{"formula": "Th₂N₂ClF", "sg": "R3m, #160", "xc": "HSE06", "computed least direct gap [eV]": 3.10, "density [g/cm³]": 7.97, "energy above competing phases [meV/atom]": 29}
{"formula": "Cu₃SbTe₄", "sg": "I-42m, #121", "xc": "r2SCAN", "computed band gap [eV]": 0.0}
{"formula": "RhNa₂H₃", "sg": "Immm, #71", "xc": "r²SCAN+rVV10", "density [g/cm³]": 3.70, "cohesive energy [eV/atom]": 2.80, "states at Fermi level [per eV per atom]": 0.133}
{"formula": "ZnTiHf", "sg": "I4mm, #107", "xc": "linear response in PBEsol", "electron-phonon coupling λ": 0.60}
{"formula": "Cs₂SBr₄", "sg": "P4/mmm, #123", "xc": "r²SCAN+rVV10", "net magnetic moment [μB per atom]": 0.0}
{"formula": "AlNa₃F₆", "sg": "P-31c, #163", "experiment": "AlNa3F6 (P21/c): volume = 11.72 Å³/atom (diffraction)", "xc": "r²SCAN+rVV10", "volume [Å³ per atom]": 13}
{"formula": "WNbKO₆", "sg": "P2, #3", "xc": "r2SCAN", "computed band gap [eV]": 2.6}
{"formula": "CsCl-type ZnY", "xc": "r2SCAN", "net magnetic moment [μB per atom]": 0.0}